Simulation summary

When Ga substituting for Hg in Mg3HgTe4 [P-43m] (1 in 4) is calculated with HSE06, the calculated widest gap near the Fermi level is 1.346 eV, the net spin moment of the cell is 1 μB and the largest spin moment on one atom is 0.157 μB.
We ran r2SCAN on LiCaTlSn [#216] and found that its lattice constant a is 7.406 Å, its density is 6.051 g/cm³, its mean distance to the nearest neighbour is 3.207 Å and its mean distance from Li to its 8 nearest neighbours is 3.207 Å.
When ordered HfSe1.5Te0.5 [#156] is calculated with vdW-DF-C09, the density of states within about 0.4 eV of the Fermi level is 0.186 states/eV per atom.
We ran HSE06 on Cd substituting for In (9-fold site) in AgIn5 [I4/mcm] (1 in 20) and found that its substitution energy is -0.09 eV.
When a B dopant on a C site in V4ZnGeC2 [#187] (1 of 8 replaced) is calculated with HSE06, the substitution energy is 0.68 eV.
We ran r2SCAN on a Ga dopant on a Zn site (8-fold site) in YNiZn4 [#187] (4.17% Ga doping) and found that its density of states within about 0.4 eV of the Fermi level is 0.493 states/eV per atom.
We ran HSE06 on a S dopant on a P site (site 1 of 2) in AlB3P2As2 [#156] (1 of 8 replaced) (remark: doubtful: it includes the strain energy of another functional's geometry) and found that its substitution energy is 1.81 eV.
When the (110) surface of SrMgGe3 [Cmcm] (8.5 Å film) is calculated with r2SCAN, the surface energy is 0.81 J/m2.
When bulk ZnSnO3 (R-3) is measured, the optical gap is 3.7 eV (at an unstated temperature, by optical absorption). When the ilmenite-type ZnSnO3(10-11) surface [#148] (thickness t = 8.7 Å) is calculated with HSE06, the calculated band gap is 2.99 eV.
We ran rev-vdW-DF2 on Ca substituting for Sr (9-fold site) in Sr3Cu2O7 [I4/mmm] (1 in 12) and found that its density of states within about 0.4 eV of the Fermi level is 0.531 states/eV per atom.
When ordered In0.5Ga0.5Sb [#26] is calculated with MS0 (remark: doubtful: it includes the strain energy of another functional's geometry), the formation energy is -0.11 eV/atom.
We ran PBEsol on AuAg4 [#139] and found that its volume is 16.7 Å³/atom.
When a thin film exposing the (001) face of VRh (thickness ≈ 13 Å, indices referred to the ordered cell, Ir substituted for the outermost Rh) is calculated with PBEsol, the work function is 5.03 eV.
When a Nb dopant on a vanadium site in ZrV4Mo [#216] (1 of 16 replaced) is calculated with HSE06, the density of states within about 0.4 eV of the Fermi level is 0.849 states/eV per atom.
When the Mg3YSc3(0001) surface [#176] (thickness t = 5.2 Å) is calculated with HSE06, the calculated band gap is 0.00 eV.
When the Sc6MnGa5(001) surface [#71] (thickness t = 6.9 Å) is calculated with HSE06, the work function is 4.09 eV.